DFT results

According to DFT (r2SCAN), orthorhombic Zn3Cd2Mg3Se8 (space group Cmm2) has a calculated Eg^dir of 2.062 eV.

According to HSE06@PBE, Ge3Cl8 (space group P21/c) has a calculated Eg^dir of 2.457 eV.

According to hybrid DFT (HSE06), tetragonal Al2AsP (space group P-4m2) (-0.5% [110] uniaxial strain) has a calculated Eg^dir of 2.233 eV.

At the DFT (PBEsol) level, tetragonal LaSi2NbO8 (space group I-4m2) (same cell size and shape as YSi2NbO8) shows a calculated Eg^dir of 2.423 eV.

According to DFT (PBE), an ultrathin sheet of MoWTe4 (+2% in-plane biaxial strain) has a calculated Eg^dir of 0.863 eV.

At the hybrid DFT (HSE06) level, tetragonal Zr3Sr2BaO9 (space group P4/mmm) shows a calculated Eg^dir of 5.167 eV.

According to DFT (LDA), SnC3Si (space group R3m) (at 4 GPa) has a calculated Eg^dir of 0.390 eV.

At the GLLB-SC level, In3AlP3As (space group P3m1) shows a calculated Eg^dir of 1.344 eV.

At the HSE06@PBE level, rhombohedral ZrSrO2 (space group R3m) shows a calculated Eg^dir of 1.112 eV.

Experiment gives Si (Fd-3m) a smallest direct gap of 3.4 eV (298 K, at Γ). According to GW (G0W0 from PBE), hexagonal diamond silicon has a calculated Eg^dir of 1.652 eV.

In the lab, unstrained Ga2O3 (α (corundum), R-3c) shows a smallest direct gap of 5.3 eV. At the vdW-DF-cx level, alpha-Ga2O3 (space group R-3c) (-2.4% uniaxial strain along [11-20]) shows a calculated Eg^dir of 2.946 eV.

According to PBEsol0, monoclinic Al7InN8 (space group Pm) (same cell size and shape as GaAl7N8) has a calculated Eg^dir of 4.718 eV.

According to HSE06@PBE, cubic cesium lead bromide (+4.5% shear deformation between [110] and [001]) has a calculated Eg^dir of 1.915 eV.

Measurements on In2Zn3S6 (P3m1) find a band gap of 2.8 eV (optical absorption). At the PBE0 level, trigonal In2Zn3S6 (space group P3m1) shows a calculated Eg^dir of 1.533 eV.

According to DFT (r2SCAN), trigonal strontium cerate (space group P3m1) (under biaxial strain of -4.5% in the (0001) plane, other dimensions fixed) has a calculated Eg^dir of 2.533 eV.

At the LDA (VWN) level, cubic PZO (space group Pm-3m) shows a calculated Eg^dir of 2.356 eV.

Measurements on ZrO2 (P21/c) find a smallest direct gap of 5.3 eV (monoclinic, electron energy loss spectroscopy). At the hybrid DFT (HSE06) level, monoclinic zirconium dioxide shows a calculated Eg^dir of 5.277 eV.

At the PBE0@PBE level, hexagonal AlInS3 (space group P63/mmc) shows a calculated Eg^dir of 2.893 eV.

At the hybrid DFT (HSE06) level, cubic GaLiC (space group F-43m) shows a calculated Eg^dir of 2.636 eV.

At the hybrid DFT (HSE06) level, orthorhombic CdHgSeTe (space group Pmm2) ((010) in-plane biaxial strain of -3%) shows a calculated Eg^dir of 0.493 eV.

In the lab, unstrained BaS (NaCl structure, Fm-3m) shows a smallest direct gap of 3.94 eV (2 K, at X). At the GW (G0W0 from LDA) level, rock-salt BaS (space group Fm-3m) (+2% uniaxial strain along [110]) shows a calculated Eg^dir of 3.590 eV.

According to B3LYP, tetragonal VTaSc2O8 (space group I-4) ((001) in-plane biaxial strain of -3%) has a calculated Eg^dir of 4.465 eV.

At the hybrid DFT (HSE06) level, monoclinic Ge3Hf3N8 (space group Cc) shows a calculated Eg^dir of 3.521 eV.

At the hybrid DFT (HSE06) level, InAlPAs (space group P-4m2) (on the lattice of InGaPAs) shows a calculated Eg^dir of 1.583 eV.

According to hybrid DFT (HSE06), tetragonal Zr2PbBaO6 (space group P4/mmm) has a calculated Eg^dir of 4.870 eV.

According to DFT (r2SCAN), Si2CO6 (space group C2) (+2.4% uniaxial strain along [010]) has a calculated Eg^dir of 7.122 eV.

According to DFT (PBEsol), tetragonal cesium dibromochloride (space group P4/mmm) has a calculated Eg^dir of 1.699 eV.

According to HSE06@PBE, monoclinic Al3GaP2As2 (space group Pm) (uniaxially strained by +2.4% along [001], zero transverse strain) has a calculated Eg^dir of 1.914 eV.

At the hybrid DFT (HSE06) level, monoclinic Cd2ScKF8 (space group Cm) (+1.5% [010] uniaxial strain) shows a calculated Eg^dir of 5.710 eV.

According to DFT (PBE), orthorhombic SnSi2O6 (space group C222) (under an applied pressure of 7.5 GPa) has a calculated Eg^dir of 3.331 eV.

At the DFT (PBEsol) level, MgAgAs-type hafnium nickel tin (-4.5% [111] uniaxial strain) (remark: doubtful: the gap is so narrow that the bands may be crossed or inverted) shows a calculated Eg^dir of 0.873 eV.

At the hybrid DFT (HSE06) level, orthorhombic Mg3PAs (space group Cmme) (-2.4% [001] uniaxial strain) shows a calculated Eg^dir of 1.349 eV.